monoclinic AgOCN (P2<sub>1</sub>/m, monoclinic) was studied in HSE06, where its calculated band gap equals 4.45 eV.

In the lab, RbGeCl3 (P21/m) shows an optical gap of 3.9 eV (powder, UV-visible absorption edge). Within HSE06, RbGeCl3 (P21/m) is found to have a calculated band gap of 4.67 eV.

Within HSE06, tetragonal potassium lithium barium hydride KLiBaH<sub>4</sub> (I4mm, tetragonal) is found to have a calculated band gap of 3.86 eV.

P4S (Amm2) was studied in DD-r2SCANH, where its calculated band gap equals 2.21 eV.

cubic potassium chromium hydride KCrH<sub>3</sub> (Pm-3m, cubic) was studied in HSE06, where its calculated band gap equals 0.00 eV.

VO2F (Cc) was studied in HSE06, where its calculated band gap equals 3.49 eV.

Within HSE06, rhombohedral CoSr<sub>2</sub>H<sub>6</sub>I (R-3m, rhombohedral) is found to have a calculated band gap of 4.50 eV.

Ti2SnO5 (Pmmn) was studied in HSE06, where its calculated band gap equals 2.56 eV.